compound; space group; case; method; remark; average volume per atom [Å³/atom]; experiment
monoclinic Se3 Zr1; No. 11; -; BLYP; it relaxed far from the starting structure; 43.4; volume = 23.74 Å³/atom (diffraction)
Sr2Si5N8; Pmn21; -; DFT-PBEsol; -; 12.1; -
orthorhombic O3 Se1 Zn1; No. 61; -; BEEF-vdW; -; 14.7; volume = 13.40 Å³/atom (diffraction)
orthorhombic Se5 Sn1 Sr2; No. 18; -; revPBE; -; 29.2; volume = 26.77 Å³/atom (293 K, diffraction)
B2 ScPt; No. 221; -; DFT (r2SCAN); -; 17.7; volume = 17.45 Å³/atom (diffraction)
orthorhombic As1 Zn1; No. 61; -; r2SCAN+D3; -; 19.0; volume = 19.49 Å³/atom (300 K, diffraction)
hexagonal Co3 Nb1; No. 186; -; DFT (LDA); -; 11.5; -
rhombohedral SbI3; R-3; -; DFT-PBEsol; -; 41.1; volume = 42.20 Å³/atom (diffraction)
B1 NbC; -; -; rev-vdW-DF2; -; 11.2; volume = 11.16 Å³/atom (diffraction)
Zr₂SnC MAX phase; No. 194; -; vdW-DF2; -; 19.3; -
rock-salt LiBr; Fm-3m; on the r2SCAN structure; AFQMC; in a supercell of 8 atoms, carried to the infinite crystal by the RPA; 20.0; volume = 20.81 Å³/atom (diffraction)
rock-salt SrS; Fm-3m; -; DFT-PBEsol; -; 26.6; volume = 27.27 Å³/atom (diffraction)
B2 GdRh; -; -; r2SCAN+D3; -; 20.1; volume = 20.27 Å³/atom (diffraction)
LiMnPO4; Pnma; -; revPBE+D3; D3 may have made this false; 10.6; volume = 10.81 Å³/atom (diffraction)
beryl (Be₃Al₂Si₆O₁₈); -; -; DFT (r2SCAN); -; 11.7; volume = 11.64 Å³/atom (diffraction)
hexagonal Ce₂O₃; -; -; vdW-DF3-opt2; -; 15.1; Ce2O3 (P321): volume = 15.80 Å³/atom (diffraction)
LaVI5O16; P21/c; -; DFT-PBEsol; -; 15.0; volume = 15.52 Å³/atom (293 K, diffraction)
CsCl-type LuPd; -; -; optB88-vdW; -; 20.1; volume = 19.91 Å³/atom (diffraction)
rock-salt BaTe; Fm-3m; -; B3LYP; -; 45.8; volume = 42.62 Å³/atom (diffraction)
KY(TeO3)2; Pnma; -; vdW-DF3-opt2; -; 17.1; volume = 17.39 Å³/atom (298 K, diffraction)
α-Mg₃Bi₂; -; -; vdW-DF2; -; 30.9; -
alpha-Sb₂O₃; -; -; vdW-DF3-opt2; -; 17.2; volume = 17.17 Å³/atom (diffraction)
Mo2S3; P21/m; -; SCAN; -; 16.6; volume = 16.48 Å³/atom (diffraction)
LaIn3; Pm-3m; -; r2SCAN+D4; -; 26.8; -
CsErZnTe3; Cmcm; -; HSE06+D3; -; 33.3; volume = 35.01 Å³/atom (153 K, diffraction)
NaCl-type HfC; -; -; OFR2; -; 12.4; -
demicheleite-(Br) (BiSBr); -; -; OFR2; -; 27.3; volume = 26.00 Å³/atom (diffraction)
calcite-type FeBO₃; -; -; vdW-DF3-opt2; -; 8.9; volume = 8.95 Å³/atom (diffraction)
monoclinic P2 Se6 Sn2; No. 14; -; B3LYP; it relaxed far from the starting structure; 30.8; volume = 25.25 Å³/atom (diffraction)
cubic Ga1 Mn1 Ni2; No. 225; -; r2SCAN0; -; 12.4; -
CeRu4P12; Im-3; -; hybrid DFT (HSE06); -; 15.2; -
cubic Laves phase HfV₂; -; -; DFT (LDA); -; 15.1; volume = 16.87 Å³/atom (diffraction)